- fluorite-type cobalt(II) fluoride: r²SCAN+U shear modulus of elasticity 49.6 GPa, modulus of elasticity 133 GPa, Poisson's ratio 0.34, ρ_calc 5.21 g/cm3, K 139 GPa, universal anisotropy index A^U 2.8; vs expt.: CoF2 (P42/mnm): shear modulus = 39.2 GPa (single crystal, Voigt-Reuss-Hill average of measured single-crystal constants), density = 4.46 g/cm³ (298 K), bulk modulus = 102 GPa; CoF2 (rutile, P42/mnm): Poisson's ratio = 0.347 (298 K, Hill average from single-crystal elastic constants, ultrasonic pulse)
- monoclinic RhAuBi3 (No. 14): r²SCAN+rVV10 average partial charge on rhodium by Bader partitioning -0.56 e, average partial charge on gold by Bader partitioning -0.65 e, average partial charge on bismuth by Bader partitioning 0.40 e
- monoclinic RbPuO(PO4) (No. 15): r2SCAN conduction-band effective mass 4.10 mₑ
- monoclinic Ca2MnNbO6 (No. 11): r²SCAN+U principal component of the electric field gradient at the manganese site -3.20 ×10²¹ V/m², electric field gradient asymmetry η at the manganese nucleus 0.42, Mn NQCC (absolute value) 25.6 MHz, maximum manganese nuclear quadrupole resonance (NQR) frequency 7.42 MHz, principal component of the electric field gradient at the niobium site -8.82 ×10²¹ V/m², electric field gradient asymmetry η at the niobium nucleus 0.37
- orthorhombic CaFe2SiC (No. 63): r2SCAN NN Fe–C separation 1.79 Å, NN Fe–Si separation 2.39 Å, NN Ca–C separation 2.58 Å
- tetragonal Sr2Au4Ga3Sn (No. 115): r2SCAN bandwidth of hyperbolic dispersion 0.00 eV, average interband dielectric loss factor ε″ over the 800–2500 nm band 37
- CsLiZnPo2 (I-4m2): r²SCAN shifted to the HSE06 gap+SOC calculated absorption threshold measured from the band-gap energy 0.09 eV, direct absorption onset at α = 10 μm⁻¹ 2.03 eV, α_dir(589 nm) 12 per μm, ideal PCE at 0.5 μm absorber thickness (direct transitions only) 25.3 %
- Ra2PdO4 (I4/mmm): r2SCAN average Bader volume of Ra 26.3 Å^3, average Bader volume of Pd 11.1 Å^3, average Bader volume of O 13.2 Å^3
- BaV(PO4)2 (P-1): r²SCAN+U elastic modulus c45 -8.8 GPa, elastic modulus c46 7.3 GPa, elastic modulus c56 -0.8 GPa
- YZnSn2 (P4/mmm), 119Sn Mössbauer spectrum: r2SCAN Sn Mössbauer shift δ (w.r.t. CaSnO3 or SnO2) 2.31 mm/s, quadrupole splitting ΔEQ of Sn -1.63 mm/s, principal component of the electric field gradient at the tin site 19.1 ×10²¹ V/m², electric field gradient asymmetry η at the tin nucleus 0.45
- NaYbSiO4 (Pnma): r2SCAN number of 5d electrons per ytterbium atom in filled states 1.2, occupied Yb 5d band center relative to the valence band maximum -3.15 eV, number of 4f electrons per ytterbium atom in filled states 13, occupied Yb 4f band center relative to the valence band maximum -1.36 eV, number of 3p electrons per silicon atom in filled states 0.9, occupied Si 3p band center relative to the valence band maximum -4.09 eV
- BiTaW2O10 (Amm2): r2SCAN ρ_calc 8.06 g/cm3; vs expt.: BiTaW2O10 (P-62m): density = 8300 kg/m³
- cubic CeIrSi (No. 198): r2SCAN ε″ (interband, 3 eV) 14, ε″ (interband, 5 eV) 7.7
- cubic Tl6MnCl8 (No. 225): r²SCAN+U+rVV10 average Bader volume of Tl 32.2 Å^3, average Bader volume of Mn 11.7 Å^3, average Bader volume of Cl 31.1 Å^3
- tetragonal TiVMn2 (No. 123): r2SCAN μ_Ti -0.95 μ_B, μ_V -1.81 μ_B, μ_Mn 2.31 μ_B
- La2RhIrB2N2 (P-4m2): r2SCAN (remark: metallic, and in good metals electrons carry most of the heat) electronic thermal conductivity κe at 300 K estimated using the Wiedemann-Franz law 38 W/mK, K/μ 2.37, longitudinal elastic wave velocity (vl) 5.60 km s⁻¹, transverse wave speed cT 2.91 km s⁻¹, average speed of sound 3.26 km s⁻¹, Debye temp. 401 K, minimum phonon thermal conductivity 1.1 W/mK